formula  symmetry  method  shear modulus G [GPa]  Young's modulus [GPa]  experimental value
β-Nb2N  P-31m  r²SCAN+rVV10  138  355  -
strontium gold arsenide Sr2Au3As  Imm2, No. 44  r²SCAN+rVV10  29  76  -
B20 ReSi  -  r2SCAN  99  265  -
Nd3Rh3Si  Cmcm  r2SCAN  24  68  -
scandium cadmium nitride Sc2CdN  Cmcm, No. 63  r2SCAN  59  149  -
Sc4NiIr2  R-3m  r2SCAN  50  133  -
Sc4SbTe4  C2/m, No. 12  r²SCAN+rVV10  35  86  -
niobium gallium carbide Nb2Ga4C5  R-3m, No. 166  r2SCAN  128  312  -
zinc indium tin oxide ZnIn2SnO6  R3, No. 146  r2SCAN  62  166  -
barium zinc oxide BaZnO2  P3121, No. 152  r2SCAN  36  97  -
In4SbS8  F-43m, No. 216  r2SCAN  7  20  -
intermetallic LiSmSn  P63mc, No. 186  r2SCAN  44  105  -
barium tantalum vanadium oxide BaTa2V2O11  R-3m, No. 166  r2SCAN  44  114  -
thorium manganese silicide ThMnSi2  Cmcm, No. 63  r2SCAN  73  176  -
magnesium niobium nitride Mg2NbN3  P21/c, No. 14  r2SCAN  133  316  -
GdCr3(BO3)4  R32, No. 155  r²SCAN+U  74  196  -
indium sulfide In6S7  P21/m, No. 11  r2SCAN  22  57  -
(CH8N5)(C4N5)  P21, No. 4  PBEsol  3  8  -
lithium strontium niobium oxide Li2Sr3Nb4O13  I4/mmm, No. 139  r2SCAN  82  205  -
rubidium cadmium tin telluride Rb2CdSnTe4  I-42m, No. 121  r2SCAN  10  26  -
ullmannite-type IrSbSe  P213, No. 198  r²SCAN+rVV10  92  229  -
Cd2TeS  P-4m2  r²SCAN+rVV10  14  39  -
gadolinium copper oxide Gd3CuO6  Ia-3, No. 206  r²SCAN+U  42  113  -
intermetallic Nd3MnBi5  P63/mcm, No. 193  r²SCAN+rVV10  18  50  -
intermetallic MnCu3  Pm-3m, No. 221  r2SCAN  53  142  -
vanadium aluminum boride VAlB4  Immm, No. 71  r2SCAN  189  441  -
CuGeAsTe  Pmn21, No. 31  r2SCAN  30  78  -
lutetium zirconium antimonide LuZrSb  I4/mmm, No. 139  r2SCAN  43  110  -
AgOF  P-1, No. 2  r2SCAN  5  15  -
naquite (FeSi)  -  r2SCAN  135  329  shear modulus 116.5 GPa (ultrasonic interferometry with synchrotron X-rays), Young's modulus 312 GPa (polycrystal, 273 K, flexural resonance)
scandium tungsten oxide ScWO4  Cmmm, No. 65  r²SCAN+U  102  264  -
Sc4CSb2  I4/mmm  PBEsol  45  114  -